First-principles data

When ScInSe3 in P2_1/m is calculated with PBEsol, the reciprocal of the direction-averaged inverse hole effective mass is 0.388 m0, the G_VRH is 13.75 GPa, the VRH Young's modulus is 36.77 GPa, the Poisson's ratio νH in the Hill approximation is 0.337 and the longitudinal acoustic velocity (polycrystalline average) is 3.221 km s⁻¹.
When C6H6S6 in P2_1/c (pressure: 1.5 GPa) is calculated with HSE06+D3, the longest C–neighbour distance in the first coordination sphere is 1.095 angstrom and the relative change in volume ΔV/V0 is -10.24 %.
When ordered Zr0.5Ti2.5S4 in Cmmm is calculated with optB88-vdW, the density of states within about 0.4 eV of the Fermi energy is 0.751 states/eV per atom.
When Cs3AuGe4 in Pmmn is calculated with r2SCAN, the lattice constant a is 7.262 angstrom, the length of lattice vector b is 13.15 angstrom, the lattice constant c is 6.158 angstrom, the density is 5.006 g/cm3, the mean NN distance is 2.968 angstrom and the minimum first-shell coordination distance d_min of Ge is 2.546 angstrom. Experimentally, it has a = 7.179, b = 12.993, c = 6.122 Å (on the paper's own axes).
We ran WC on HfTiAg in I4mm and found that its density of states within about 0.2 eV of the Fermi energy is 0.527 states/eV per atom and its mean carrier speed at the Fermi energy is 3.860 10⁵ m/s.
When KLiMnCl6 in P312 is calculated with HSE06 (remark: doubtful), the CBM effective mass is 5.90 m0.
When C10H8Br2F2N2Pd in P-1 is calculated with rVV10, the lattice constant a is 4.556 angstrom, the length of lattice vector b is 7.668 angstrom, the lattice constant c is 9.034 angstrom, the density is 2.554 g/cm3, the mean NN distance is 1.310 angstrom and the minimum first-shell coordination distance d_min of F is 2.003 angstrom.
We ran HSE06 on Ag4In4S6TeSe in P1 (on the lattice of Ag4Tl4S6TeSe) and found that its calculated band gap Eg is 1.23 eV.